DFT results

HSE12s predicts that LaZn4Ga2 (Cmmm) (at 5 GPa) has an average DOS within approximately ±0.2 eV of the Fermi level of 0.271 states/eV per atom.

hybrid DFT (HSE06) gives Ti2Cu3 (I4/mmm) (+2.25% shear strain between [001] and [100]) an average DOS within approximately ±0.2 eV of the Fermi level of 0.406 states/eV per atom, a spin polarisation near the Fermi level of -13.54 % and a largest local spin magnetic moment μ_spin of 0.614 Bohr magnetons.

vdW-DF-C09 gives trigonal Fe2Pt (P-3m1) (under an applied pressure of 20 GPa) an average DOS within approximately ±0.2 eV of the Fermi level of 1.179 states/eV per atom, a spin polarisation near the Fermi level of -72.21 % and a largest local spin magnetic moment μ_spin of 2.736 Bohr magnetons.

TPSS predicts that tetragonal Ni2AuZn (I4/mmm) (-1.5% (001) biaxial strain) (remark: doubtful: the average over energy may be far from the value at the Fermi level itself, and can even change the other way) has an average DOS within approximately ±0.2 eV of the Fermi level of 0.877 states/eV per atom.

DFT (r2SCAN) gives YHf2Al4 (I4/mmm) (+1.6% biaxial strain in the (001) plane) (remark: doubtful: the average over energy may be far from the value at the Fermi level itself, and can even change the other way) an average DOS within approximately ±0.2 eV of the Fermi level of 0.726 states/eV per atom.

hybrid DFT (HSE06) gives monoclinic Co2NiCu (P2_1/m) (-3% [100] uniaxial strain) (remark: doubtful: the cells may be in different spin or electronic states, so their differences needn't come from the stated change) an average DOS within approximately ±0.2 eV of the Fermi level of 0.265 states/eV per atom, a spin polarisation near the Fermi level of -28.33 % and a largest local spin magnetic moment μ_spin of 2.078 Bohr magnetons.

AM05 predicts that tetragonal ordered Ta0.5Nb0.5S4 (P422) has an average DOS within approximately ±0.2 eV of the Fermi level of 0.219 states/eV per atom.

SOGGA gives TiAl3-type Pd3In an average DOS within approximately ±0.2 eV of the Fermi level of 0.454 states/eV per atom, a Fermi velocity averaged over the Fermi surface of 5.774 10⁵ m/s, a Hill shear modulus of 56.46 GPa, a Young's modulus E in the Hill approximation of 153.4 GPa, a C11 of 236.9 GPa and a C12 of 133.9 GPa.

AM05 gives tetragonal AuCu2GaS4 (I-42m) an average DOS within approximately ±0.2 eV of the Fermi level of 0.640 states/eV per atom.

DFT (r2SCAN) predicts that tetragonal V5MnSi2 (P-4m2) (uniaxially strained by +1.5% along [001], zero transverse strain) has an average DOS within approximately ±0.2 eV of the Fermi level of 0.613 states/eV per atom and a uniaxial normal stress (compression negative) of 6.677 GPa.

WC predicts that cubic Y2AuMg (Fm-3m) ((111) in-plane biaxial strain of +2%, no out-of-plane cell relaxation) has an average DOS within approximately ±0.2 eV of the Fermi level of 0.877 states/eV per atom and a Fermi velocity averaged over the Fermi surface of 3.313 10⁵ m/s.

TM gives trigonal UCu2P2 (P-3m1) (+1.5% (10-10) biaxial strain) an average DOS within approximately ±0.2 eV of the Fermi level of 0.522 states/eV per atom, a spin polarisation near the Fermi level of 98.12 % and a largest local spin magnetic moment μ_spin of 1.989 Bohr magnetons. Experiment gives unstrained UCu2P2 (P-3m1) an ordered moment of 2 μB (for U).

WC gives NaFeP (P4/nmm) (at 1.5 GPa) an average DOS within approximately ±0.2 eV of the Fermi level of 0.409 states/eV per atom.

optPBE-vdW predicts that rhombohedral BaPdMnGa (R3m) has an average DOS within approximately ±0.2 eV of the Fermi level of 0.793 states/eV per atom, a Fermi velocity averaged over the Fermi surface of 2.452 10⁵ m/s, a spin polarisation near the Fermi level of -38.62 % and a largest local spin magnetic moment μ_spin of 3.507 Bohr magnetons.

DFT (PBEsol) predicts that trigonal TaNbVN3 (P3m1) has an average DOS within approximately ±0.2 eV of the Fermi level of 0.128 states/eV per atom.

HSE12s gives tetragonal ZrVCu2Ga4 (P4mm) (+1.5% [100] uniaxial strain) an average DOS within approximately ±0.2 eV of the Fermi level of 0.399 states/eV per atom.

r2SCAN+SOC predicts that WB2 (R-3m) has an average DOS within approximately ±0.2 eV of the Fermi level of 0.111 states/eV per atom.

BEEF-vdW gives hexagonal BaIrGa2 (P6_3/mmc) an average DOS within approximately ±0.2 eV of the Fermi level of 0.809 states/eV per atom.

DFT-LDA gives orthorhombic In5N2Sb3 (Imm2) (-0.8% [010] uniaxial strain) an average DOS within approximately ±0.2 eV of the Fermi level of 0.242 states/eV per atom.

DFT (r2SCAN) gives tetragonal Rb2AgF5 (P4/mmm) an average DOS within approximately ±0.2 eV of the Fermi level of 0.651 states/eV per atom.

DFT-LDA gives B2 TiRu (Pm-3m) (-1.5% uniaxial strain along [111]) an average DOS within approximately ±0.2 eV of the Fermi level of 0.261 states/eV per atom, a Fermi velocity averaged over the Fermi surface of 7.162 10⁵ m/s, an energy relative to the unstrained structure of 2.610 meV atom⁻¹ and a uniaxial normal stress (compression negative) of -4.191 GPa.

hybrid DFT (HSE06) predicts that SrPt2As (I-42d) has an average DOS within approximately ±0.2 eV of the Fermi level of 0.207 states/eV per atom.

DFT (PBEsol) gives Zr5Ta (P-62m) an average DOS within approximately ±0.2 eV of the Fermi level of 1.345 states/eV per atom.

DFT (r2SCAN) gives trigonal Ag2CuAl3 (P3m1) (remark: doubtful) an average DOS within approximately ±0.2 eV of the Fermi level of 0.231 states/eV per atom.